First-principles data

Calculations on SrPd2Ge2 in I4/mmm with r2SCAN yield a resistivity at 300 K of 30.5 μΩ cm. Calculations on scheelite-type PbWO$_4$ with a calculation of effective masses (r²SCAN on HSE06's structure, without spin-orbit coupling) yield a mean hole mass in r2SCAN of 1.73 mₑ, a density-of-states mass of the electrons of 4.24 mₑ, an electron mass in the lightest direction of 0.77 mₑ, an electron mass in the heaviest direction of 13.36 mₑ, an electrons' distance to the next band at their edge of 0.57 eV and a density-of-states mass of the holes of 5.07 mₑ. Calculations on K$_6$Ba$_3$P$_4$ in No. 160 with PBEsol yield a share of the other modes' expansion at 300 K that stiffening modes cancel, by PBEsol of 0.0 %. Calculations on Cs2In2(Te4O10)(TeO3)2 in P-1 with HSE06 yield a calculated band gap of 4.42 eV. With HSE06, we obtain for BaPb$_4$Se$_5$ in No. 87 a calculated least direct gap of 1.66 eV. With DD-RSH-CAM with spin-orbit coupling, we obtain for BaCaCl$_8$ in No. 12 a calculated band gap of 6.29 eV. Calculations on Ca$_2$CuH$_6$ in No. 139 with r²SCAN with the coupling to phonons yield a Sommerfeld coefficient γ in r2SCAN of 3.70 mJ/(mol K²). With r²SCAN, harmonic, we obtain for Heusler Rh$_2$CuSn (element: Sn) a lowest optical phonon at Γ (negative if imaginary) by r2SCAN of 171 cm⁻¹, a highest phonon at Γ without the LO shift by r2SCAN of 210 cm⁻¹, a lowest phonon among the waves that double the cell (negative if imaginary) by r2SCAN of 79 cm⁻¹, a most imaginary phonon (negative, or 0 if there is none) by r2SCAN of 0 cm⁻¹, a top of the phonon spectrum by r2SCAN of 238 cm⁻¹ and a mean phonon frequency by r2SCAN of 158 cm⁻¹. With r2SCAN, we obtain for LaZn5 in P6/mmm a volume of 17.9 Å³ per atom. Experiment gives it a volume of 18.36 Å³/atom (296 K, diffraction). With r2SCAN, we obtain for Ba$_2$MgMoN$_4$ in No. 82 a calculated band gap of 2.23 eV. Calculations on Nb$_2$S$_4$IBr$_3$ in No. 8 with r²SCAN+D4 yield a net moment of 0.00 μB per atom. With PBEsol, we obtain for Mg$_6$PdCd$_2$ in No. 189 a resistivity at 300 K of 8.2 μΩ cm.